Calculated properties

Na3(BH4)2 in R-3m / r2SCAN+rVV10 / volume: 11.7 Å³/atom
RhZn3 in I4/mmm / r2SCAN / volume: 13.5 Å³/atom
Y2ZrN3 in P-3m1 / r2SCAN / volume: 13.6 Å³/atom
monoclinic As1 N1 Th1 in P21/m / r2SCAN / volume: 20.9 Å³/atom
cubic Sc-Nb-Fe compound ScNbFe4 in F-43m / r2SCAN / volume: 14.1 Å³/atom
orthorhombic Ca1 N2 Si1 in Cmce / r2SCANh / volume: 12.5 Å³/atom; vs experimental value: Ca1 N2 Si1 (Pbca): volume = 12.11 Å³/atom (150 K, diffraction)
hexagonal magnesium germanide (Mg2Ge) in P63/mmc / r2SCAN / volume: 19.2 Å³/atom
orthorhombic calcium tin oxide (Ca3Sn2O7) in Cmc21 / r2SCANh / volume: 12.9 Å³/atom
SmTl in P4/mmm / r2SCAN+rVV10 / volume: 27.7 Å³/atom; vs experimental value: volume = 27.63 Å³/atom (diffraction)
monoclinic indium iridium oxide (InIrO4) in P21/c / r2SCAN / volume: 11.8 Å³/atom
triclinic titanium vanadium oxide (Ti2V2O7) in P-1 / r2SCAN+U / volume: 10.5 Å³/atom
tetragonal cadmium arsenide (CdAs2) in I4122 / r2SCAN+rVV10 / volume: 24.9 Å³/atom